Computed values

compound  space group  system  functional  remark  result  experimental value
Zn₅S₄Se  R3m, no. 160  P on the S site (PS) (site 2 of 4), 25% P  DFT-PBEsol  -  unit-cell edge length a 3.786 Å; c lattice constant 48.00 Å; mean dopant–neighbour distance over the 4 closest atoms 2.354 Å; per-atom volume change ΔV/V0 0.021 %  -
RbK2AgCr2O8  P-3m1  -  vdW-DF-cx  -  average volume per atom 16 A^3/atom  -
4H-stannic sulfide  -  -  HSE06@PBE  -  theoretical band gap 1.9 eV  band gap 2.22 eV (4-layer polytype, optical absorption)
MnHgSeTe  P3m1, no. 156  -  DFT-PBEsol  not the ground state  formation enthalpy -0.1 eV atom⁻¹  -
Al₂CS  R3m, no. 160  neutral S-on-C antisite (SC), 28-atom cell  PBE+D3(BJ)  -  theoretical largest spacing between adjacent energy levels near the Fermi level 1.081 eV; theoretical highest occupied to lowest unoccupied eigenvalue gap 0.000 eV  -
CuPt-ordered InGaAs2  R3m  -  HSEsol  -  theoretical band gap 0.4 eV  Ga0.5In0.5As (alloy, F-43m): band gap 0.81 eV
alpha-titanous chloride  R3̄, no. 148  2D sheet, 1 layer  DFT-HSE06  -  theoretical band gap 2.6 eV  -
CaAg  P4/mmm, no. 123  -  DFT (LDA)  -  average volume per atom 23 A^3/atom  CaAg (Cmcm): volume 27.22 Å³/atom (diffraction)